With hybrid DFT (HSE06), we obtain for CaAlBO$_{4}$ (I$\bar{4}$, #82) a mean atomic volume of 11.1 Å³ per atom. Experimentally, CaAlBO4 (Ccc2) has a volume of 12.89 Å³/atom (diffraction).
Calculations on BaCu$_{2}$S$_{2}$ (C2/m, #12) with DFT (r2SCAN) yield a ΔE$_{f}$ of -1.10 eV per atom.
Calculations on aluminum orthophosphate (AlPO$_{4}$) (Fddd, #70) (compare: structure) with LDA against the same structure yield a total energy in the local density approximation minus that of the lower structure in the attempt's report of 27 meV/atom.
Calculations on NpMn$_{2}$ (Fd$\bar{3}$m, #227) with DFT (r2SCAN) yield a shear modulus of 42 GPa and an E of 103 GPa.
With G₀W₀@r2SCAN, we obtain for Cs2Pt3S4 (Fmmm) an offset of the lowest direct bandgap above the fundamental bandgap in one-shot GW before excitonic corrections of 0.08 eV.
With hybrid DFT (HSE06), we obtain for K$_{2}$SiB$_{6}$P (R$\bar{3}$m, #166) a calculated band-gap energy of 3.23 eV.
With r2SCAN+rVV10, we obtain for RbHoSe$_{2}$ (R$\bar{3}$m, #166) (remark: 4f moments left out) a net magnetization of 0.00 μB/atom.
Calculations on Ni$_{3}$RhGe$_{3}$Sb (Pm, #6) with DFT (r2SCAN) yield a compression modulus of 141 GPa.
With DFT (r2SCAN), we obtain for MnSb2O6 (P-31m) a compression modulus of 131 GPa.
Calculations on Rb$_{2}$AgCoCl$_{6}$ (C2/m, #12) with r2SCAN+U+rVV10 yield a ΔE$_{f}$ of -1.39 eV per atom.
Calculations on Zr2W3B14 (P-6m2) with DFT (r2SCAN) yield a ρ$_{calc}$ of 8.60 g/cm^3, a cohesive energy of the solid of 6.88 eV per atom and a DOS at the Fermi level of 0.172 per eV per atom.
Calculations on CuAl$_{2}$Cl$_{7}$ (C2, #5) with PET-MAD, harmonic (on a structure that the potential relaxed and DFT didn't) yield a lowest Γ-point optical phonon frequency from a machine-learned potential (negative if imaginary) of 51 1/cm, a highest zone-centre mode wavenumber from an ML force field neglecting LO/TO splitting of 555 1/cm, a MLIP-predicted frequency of the softest cell-doubling mode (negative for an unstable mode) of 24 1/cm, a frequency of the most unstable phonon mode with a machine-learned interatomic potential (negative, or 0 if all modes are stable) of 0 1/cm, an upper limit of the phonon spectrum predicted by an ML potential of 574 1/cm and an average vibrational frequency calculated with a machine-learned force field of 203 1/cm.
Calculations on monoclinic Li2ZnB2O5 (Cm) with DFT (r2SCAN) yield a mean atomic volume of 10.0 Å³ per atom.
With DFT (r2SCAN), we obtain for SmIrBi (P$\bar{6}$2m, #189) (remark: 4f moments left out) a net magnetization of 0.00 μB/atom.
Calculations on Na$_{2}$LiBr$_{3}$ (Cmc2$_{1}$, #36) with DFT-PBE yield a shear modulus of 5.7 GPa and an E of 15 GPa.
Calculations on KMn$_{4}$AsSe$_{3}$ (C2/m, #12) with r2SCAN+rVV10 yield a ρ$_{calc}$ of 4.48 g/cm^3, a ΔE vs. competing phases of 35 meV/atom and a cohesive energy of the solid of 3.76 eV per atom.
With hybrid DFT (HSE06), we obtain for LiLaTi2O6 (R32) a calculated band-gap energy of 3.79 eV.
With DFT (r2SCAN), we obtain for Pb$_{2}$AlOsO$_{6}$ (R$\bar{3}$, #148) a ρ$_{calc}$ of 10.25 g/cm^3, a ΔE vs. competing phases of 85 meV/atom and a cohesive energy of the solid of 5.12 eV per atom.
With r2SCAN+rVV10, we obtain for K$_{2}$Ag$_{2}$SiS$_{4}$ (Fddd, #70) a net magnetization of 0.00 μB/atom.
Calculations on EuMg$_{2}$N$_{2}$ (P$\bar{3}$m1, #164) with DFT-PBE yield a site magnetic moment (max.) of 6.63 μ_B, a magnetization of 1.16 T, an abs(P(E$_{F}$)) of 100 % and a ferromagnetic stabilization energy relative to the lowest competing magnetic order of 2 meV per magnetic atom.
Calculations on potassium hexahydridoplatinate (K$_{2}$PtH$_{6}$) (Fm$\bar{3}$m, #225) with DFT (r2SCAN) yield a ρ$_{calc}$ of 3.47 g/cm^3, a ΔE vs. competing phases of -102 meV/atom and a cohesive energy of the solid of 2.86 eV per atom.
Calculations on Th$_{2}$Ru$_{3}$Ga (R$\bar{3}$m, #166) with DFT (r2SCAN) yield a net magnetization of 0.00 μB/atom.
Calculations on Rh$_{2}$Pd (P$\bar{3}$m1, #164) with DFT-PBEsol yield a ρ$_{calc}$ of 12.49 g/cm^3 and a DOS at the Fermi level of 1.57 per eV per atom.
With DFT-PBE, we obtain for La$_{2}$Zn$_{2}$I (P6$_{3}$/mmc, #194) a mean atomic volume of 28.7 Å³ per atom.
With DFT (r2SCAN), we obtain for KRh$_{2}$O$_{4}$ (Pm, #6) a net magnetization of 0.00 μB/atom.
With r2SCAN+U+rVV10, we obtain for MnNbI$_{6}$ (P$\bar{3}$1m, #162) a ΔE vs. competing phases of 30 meV/atom.
With DFT (r2SCAN), we obtain for Ag$_{5}$O(SO$_{4}$)$_{2}$ (I4mm, #107) a ρ$_{calc}$ of 5.47 g/cm^3, a ΔE vs. competing phases of 80 meV/atom, a cohesive energy of the solid of 3.67 eV per atom and a DOS at the Fermi level of 0.51 per eV per atom.
Calculations on Sc$_{3}$Ni$_{4}$Al$_{2}$Si$_{2}$ (Immm, #71) with DFT-PBE yield a ΔE$_{f}$ of -0.70 eV per atom.
With G0W0 with the Wannier-Mott model (from r2SCAN), we obtain for Al$_{3}$AsP$_{2}$ (Cmc2$_{1}$, #36) a lowest G₀W₀-BSE excitation energy at Q = 0 of 3.18 eV.
Calculations on ZnSnNCl (Pna2$_{1}$, #33) with DFT (r2SCAN) yield a calculated minimum direct energy gap of 1.71 eV.
With DFT (r2SCAN), we obtain for LuTiO$_{3}$ (R32, #155) a mean atomic volume of 12.1 Å³ per atom.
Calculations on VO (Amm2) with r2SCAN+U+rVV10 yield a mean atomic volume of 9.9 Å³ per atom. When VO (Fm-3m) is measured, the volume is 8.57 Å³/atom (diffraction).